DFT results

r2SCAN run on orthorhombic NbPdSi (#62), Li-on-Si substitution (LiSi), Li doping level: 25% finished: a = 6.461 Å, unit cell dimension b = 3.717 Å, cell parameter along the c axis = 7.448 Å, average nearest-neighbor distance at the 9-coordinate dopant site = 2.585 Å, ΔV_atom/V_atom = -1.024 %
r2SCAN run on Al7P6As (Imm2), Sn substituting for Al (site 1 of 4), 1 in 14 finished: a = 3.946 Å, unit cell dimension b = 27.36 Å, cell parameter along the c axis = 5.504 Å, average nearest-neighbor distance at the 4-coordinate dopant site = 2.583 Å, ΔV_atom/V_atom = 1.678 %
r2SCAN run on monoclinic Li₁₂Cu₃SeBr₁₄ (#8) finished: a = 7.047 Å, unit cell dimension b = 12.21 Å, cell parameter along the c axis = 17.06 Å
r2SCAN run on monoclinic AlNbO₄ (#13) finished: a = 4.543 Å, unit cell dimension b = 5.451 Å, cell parameter along the c axis = 4.867 Å
r²SCAN+D3(BJ) run on gamma-InSe, Ir-on-Se substitution (IrSe) (site 1 of 2), Ir doping level: 25% finished: a = 4.009 Å, cell parameter along the c axis = 23.04 Å, average nearest-neighbor distance at the 3-coordinate dopant site = 2.467 Å, ΔV_atom/V_atom = -9.576 %
rVV10 run on rhombohedral Na₂UI₆ (#148) (remark: doubtful: the run may have ended in a false, metastable or unconverged electronic or spin state) finished: a = 7.715 Å, cell parameter along the c axis = 20.68 Å, mass per unit volume = 4.886 g/cc, ⟨dNN⟩ = 3.085 Å, average interlayer spacing = 6.894 Å
r2SCAN run on tetragonal Ba₂Ag₃In₄Ga (#115) finished: a = 4.796 Å, cell parameter along the c axis = 11.64 Å
r2SCAN run on cubic Mn₃ZnC (#221) finished: a = 3.970 Å; vs measured: a = 3.925 Å (cubic antiperovskite)
r2SCAN run on WZn6 (Fm-3m), Ag substituting for Zn, 1 in 24 finished: a = 7.642 Å, average nearest-neighbor distance at the 10-coordinate dopant site = 2.728 Å, ΔV_atom/V_atom = 1.010 %
r2SCAN run on monoclinic Ag₂HgSiSe₃Te (#8), Sb-on-Se substitution (SbSe) (site 2 of 2), 1-in-12 replacement finished: a = 8.436 Å, unit cell dimension b = 8.578 Å, cell parameter along the c axis = 7.325 Å, average nearest-neighbor distance at the 4-coordinate dopant site = 2.698 Å, ΔV_atom/V_atom = 0.912 %
r2SCAN run on SrMg6Al2 (P4/mmm), K substituting for Sr, 1 in 4 finished: a = 4.697 Å, cell parameter along the c axis = 10.01 Å, average nearest-neighbor distance at the 16-coordinate dopant site = 3.665 Å, ΔV_atom/V_atom = 0.758 %
PBEsol run on orthorhombic ZnSiO₃ (#72), Mn-on-Si substitution (MnSi), 1-in-8 replacement finished: a = 9.344 Å, unit cell dimension b = 10.79 Å, cell parameter along the c axis = 5.558 Å, average nearest-neighbor distance at the 4-coordinate dopant site = 1.760 Å, ΔV_atom/V_atom = 0.022 %
r2SCAN run on BaScO3 (Pm-3m), In substituting for Sc, 1 in 8 finished: a = 4.182 Å, average nearest-neighbor distance at the 6-coordinate dopant site = 2.122 Å, ΔV_atom/V_atom = 0.442 %
HSE06 run on triclinic NaTePO₅ (#2), S-on-O substitution (SO) (site 5 of 5), 1-in-20 replacement finished: a = 5.889 Å, unit cell dimension b = 6.744 Å, cell parameter along the c axis = 6.983 Å, avg. dopant–NN distance = 2.025 Å, ΔV_atom/V_atom = 5.281 %
r2SCAN run on WMo3C2 (P2) finished: a = 4.725 Å, unit cell dimension b = 6.057 Å, cell parameter along the c axis = 5.207 Å
PBEsol run on KZrTe₂, film with its surfaces parallel to the (112̄0) planes, ≈8-Å-thick layer, indices in the ordered crystal's lattice basis finished: a = 7.023 Å, unit cell dimension b = 8.790 Å, ⟨dNN⟩ = 2.957 Å, distance between the outermost atomic planes = 6.890 Å
r2SCAN run on hexagonal Ca₃PtGa₃Sn₂ (#189) finished: a = 7.263 Å, cell parameter along the c axis = 4.430 Å, mass per unit volume = 6.252 g/cc, ⟨dNN⟩ = 2.845 Å, separation of the closest pair of atoms = 2.743 Å
r2SCAN run on rhombohedral Nb₂Ni₃Si (#166) finished: a = 4.804 Å, cell parameter along the c axis = 11.54 Å
r2SCAN run on trigonal Hf₃TiAs₄ (#156), Nb-on-Ti substitution (NbTi), 1-in-4 replacement finished: a = 3.766 Å, cell parameter along the c axis = 12.51 Å, average nearest-neighbor distance at the 6-coordinate dopant site = 2.653 Å, ΔV_atom/V_atom = 0.253 %
r2SCAN run on Sr2RuAlO6 (Fm-3m), Ba substituting for Sr, 1 in 8 (remark: not the ground state) finished: a = 7.731 Å, average nearest-neighbor distance at the 12-coordinate dopant site = 2.771 Å, ΔV_atom/V_atom = 0.954 %
r2SCAN run on rhombohedral Sc₂InSe (#166) finished: a = 3.688 Å, cell parameter along the c axis = 22.82 Å, mass per unit volume = 5.258 g/cc, ⟨dNN⟩ = 2.776 Å, separation of the closest pair of atoms = 2.691 Å
r2SCAN run on hexagonal RuRh₃ (#194) finished: a = 5.409 Å, cell parameter along the c axis = 4.319 Å, mass per unit volume = 12.44 g/cc, ⟨dNN⟩ = 2.662 Å, separation of the closest pair of atoms = 2.662 Å
HSE06 run on La2W2O9 (P-1) finished: a = 7.019 Å, unit cell dimension b = 7.366 Å, cell parameter along the c axis = 7.291 Å; vs measured: a = 7.249, b = 7.288, c = 7.043 Å (neutron powder diffraction, on the paper's own axes)
r2SCAN run on hexagonal Nb₃S₄ (#176), O-on-S substitution (OS) (6-fold site), 1-in-16 replacement finished: a = 9.610 Å, cell parameter along the c axis = 3.328 Å, average nearest-neighbor distance at the 6-coordinate dopant site = 2.484 Å, ΔV_atom/V_atom = -2.411 %
r2SCAN run on tetragonal WFe₅Al₄ (#123) finished: a = 3.049 Å, cell parameter along the c axis = 13.76 Å, mass per unit volume = 7.410 g/cc, ⟨dNN⟩ = 2.547 Å, separation of the closest pair of atoms = 2.528 Å
r2SCAN run on tetragonal ScPt₆In (#123) finished: a = 4.005 Å, cell parameter along the c axis = 7.987 Å
r2SCAN run on orthorhombic BeCdSe₂ (#31), Au-on-Be substitution (AuBe), 1-in-8 replacement finished: a = 3.977 Å, unit cell dimension b = 8.126 Å, cell parameter along the c axis = 5.650 Å, average nearest-neighbor distance at the 4-coordinate dopant site = 2.577 Å, ΔV_atom/V_atom = 2.441 %
r2SCAN run on tetragonal Nb₅Te₄ (#87), La-on-Nb substitution (LaNb) (12-fold site), 1-in-15 replacement finished: a = 10.54 Å, cell parameter along the c axis = 3.673 Å, average nearest-neighbor distance at the 12-coordinate dopant site = 3.117 Å, ΔV_atom/V_atom = 2.074 %
r2SCAN run on tetragonal Sc₂CoAl₄Ge₂ (#139), Cu-on-Ge substitution (CuGe), 1-in-8 replacement finished: a = 4.015 Å, cell parameter along the c axis = 18.72 Å, average nearest-neighbor distance at the 9-coordinate dopant site = 2.724 Å, ΔV_atom/V_atom = -0.210 %
HSE06 run on cubic Ca₄Al₆O₁₃ (#217), S-on-O substitution (SO) (3-fold site), 1-in-26 replacement finished: a = 8.857 Å, average nearest-neighbor distance at the 2-coordinate dopant site = 2.225 Å, ΔV_atom/V_atom = 1.968 %
r2SCAN run on orthorhombic MgSc₂In (#63) finished: a = 6.751 Å, unit cell dimension b = 10.43 Å, cell parameter along the c axis = 5.094 Å
r2SCAN run on rhombohedral Ba₃W₂O₉ (#167), Sb-on-W substitution (SbW), 1-in-4 replacement finished: a = 10.21 Å, cell parameter along the c axis = 14.02 Å, average nearest-neighbor distance at the 3-coordinate dopant site = 1.929 Å, ΔV_atom/V_atom = 1.089 %